First-principles data

We ran DFT (r2SCAN) on Cu2HgSiSe3S (#8) and found that its E_form of the lowest-energy stoichiometric antisite pair is 0.35 eV.
We ran DFT (r2SCAN) on a neutral nitrogen vacancy in ordered Hf0.75Zr0.25N (#194) and found that its total magnetic moment change ΔM upon vacancy formation is 0.00 μB.
When a FeCoSi(100) slab (#62) is calculated with DFT (r2SCAN), the E_surf is 1.73 J/m2.
When the (101) surface of La2Pd3Ga5 (Ibam) is calculated with the study of adsorption in HSE06+D4 (starting from r2SCAN's structures), the HSE06-D4 E_ad of H is -0.42 eV, the CO adsorption energy (HSE06+D4) is -1.20 eV and the hydrogen adsorption energy minus CO adsorption energy from HSE06 with the D4 dispersion correction is 0.77 eV.
When MnFeCo6 (#38) is calculated with DFT (r2SCAN), the D_calc is 8.49 g/cc, the formation energy with respect to competing phases is 10 meV atom⁻¹, the atomisation energy per atom is 4.64 eV per atom and the N(E_F) is 0.70 per eV per atom.
When a native oxygen interstitial in Rb2Ba22Si8O39 (#83) is calculated with DFT (r2SCAN) (remark: may include the filling of a band), the binding energy (BE) of one additional O atom is 0.20 eV.
We ran r2SCAN+U on SrLaMnTaO6 (#4) and found that its formation energy is -3.27 eV per atom.
When CaRh3Ga2 (P6/mmm) is calculated with DFT (PBEsol), the magnetic moment per atom is 0.00 μ_B/atom.
As measured, SrO (Fm-3m) has a formation enthalpy of -592 kJ/mol (298 K, Kubaschewski thermochemical tables). We ran DFT (r2SCAN) on SrO (strontium monoxide) (#194) and found that its formation energy is -2.94 eV per atom.
We ran DFT (r2SCAN) on a M'-type gadolinium orthotantalate(010) slab and found that its H2O adsorption energy at a metal or metalloid cation site is -0.98 eV, its NH3 adsorption energy at a metal or metalloid cation site is -1.01 eV and its ΔΔE_ads(H2O − NH3) at a metal/metalloid ion site is 0.03 eV.
When CsTa68S8 (#123) is calculated with DFT (PBEsol), the formation energy is -0.21 eV per atom.
When Sc5InN5 (#123) is calculated with DFT (r2SCAN), the formation energy is -1.87 eV per atom.
When Nb12Sb7Te21 (#160) is calculated with r2SCAN+rVV10, the incompressibility is 101 GPa.
When HoNi4In (#65) is calculated with DFT (r2SCAN), the incompressibility is 144 GPa.
Experimentally, SrGa2Te4 (I4/mcm) has a band gap of 0.93 eV (powder, 295 K, diffuse reflectance). We ran G0W0 with spin-orbit coupling on SrGa2Te4 (#97) and found that its calculated band gap is 1.04 eV.
When Nd2GaIrO6 (#14) is calculated with DFT (r2SCAN), the D_calc is 8.93 g/cc and the formation energy with respect to competing phases is 45 meV atom⁻¹.